1. Rb3AuTe (Cmcm, orthorhombic): r²SCAN+rVV10 calculated band gap 1.7 eV
2. ZrBeC (P-6m2, hexagonal): r2SCAN formation energy -0.7 eV per atom
3. CsBiO2 (C2/c, monoclinic): r²SCAN+rVV10 density 6.63 g/cm³, cohesive energy 3.76 eV/atom
4. Ag3IBr2 (Pmmm, orthorhombic): r²SCAN+rVV10 volume 25 Å³ per atom
5. Sr2LuPaO6 (P21/c, monoclinic): HSE06 calculated least direct gap 5.45 eV
6. CsLi2MnO4 (R3m, rhombohedral): r²SCAN+U formation energy -1.9 eV per atom
7. NbS4 (I4/mcm): HSEsol magnetic moment 0.0 μB per atom
8. NaCaCu2P2 (P63/mmc, hexagonal): r2SCAN volume 19 Å³ per atom
9. lithium orthothiostannate (I-42m, tetragonal): r2SCAN magnetic moment 0.0 μB per atom
10. rubidium iron molybdate (P-3m1, trigonal): r2SCAN formation energy -2.1 eV per atom
11. spinel calcium chromite: r²SCAN+U density 4.21 g/cm³, energy above competing phases 65 meV/atom; vs measured: CaCr2O4 (phase not stated): density = 4.8 g/cm³ (pycnometry)
12. TlGaS2 (I4/mcm): r²SCAN+rVV10 density 6.02 g/cm³, energy above competing phases 31 meV/atom, cohesive energy 3.62 eV/atom; vs measured: TlGaS2 (C2/c): density = 5.72 g/cm³ (single crystal, 293 K)
13. AlB2-type BaGa2: r2SCAN shear modulus 29 GPa, Young's modulus 69 GPa
14. BaMg4Si3 (P4/mmm, tetragonal): PBE volume 23 Å³ per atom; vs measured: volume = 22.90 Å³/atom (293 K, diffraction)
15. CuAlSnS4 (I-4, tetragonal): r2SCAN density 3.68 g/cm³, energy above competing phases 35 meV/atom, cohesive energy 3.96 eV/atom; vs measured: CuAlSnS4 (α, cubic): density = 4.08 g/cm³ (direct density measurement)
16. manganese(II) chloride (Pbcn, orthorhombic): r²SCAN+U+rVV10 density 3.19 g/cm³, energy above competing phases 9 meV/atom; vs measured: MnCl2 (scacchite, R-3m): density = 3.04 g/cm³ (calculated from measured cell, X-ray density)
17. aluminum niobate (F-43m, cubic): r2SCAN density 2.16 g/cm³, energy above competing phases 115 meV/atom, cohesive energy 6.54 eV/atom
18. Y2B3C2 (Cmmm, orthorhombic): PBE formation energy -0.5 eV per atom
19. CsReO2F4 (Cm): DD-r²SCANH with spin-orbit coupling calculated band gap 7.3 eV
20. Mn6FeAlSi2 (I4/m): r2SCAN density 6.39 g/cm³, cohesive energy 3.94 eV/atom, states at Fermi level 0.27 per eV per atom
21. Sr6Lu17AgO32 (Pm, monoclinic): HSE06 formation energy -3.4 eV per atom
22. BaSrBe2O(BO3)2 (P312): r²SCAN+rVV10 bulk modulus 120 GPa
23. LiSrC2N (Pm, monoclinic): PBEsol volume 14 Å³ per atom
24. Gd2Ir5Be2Sn (P4/mbm): PBEsol, quasi-harmonic to first order mean linear thermal expansion at 300 K by PBEsol 9.1 10⁻⁶/K, mean linear thermal expansion from 300 to 1000 K by PBEsol 9.8 10⁻⁶/K, mean Grüneisen parameter at 300 K by PBEsol 2.06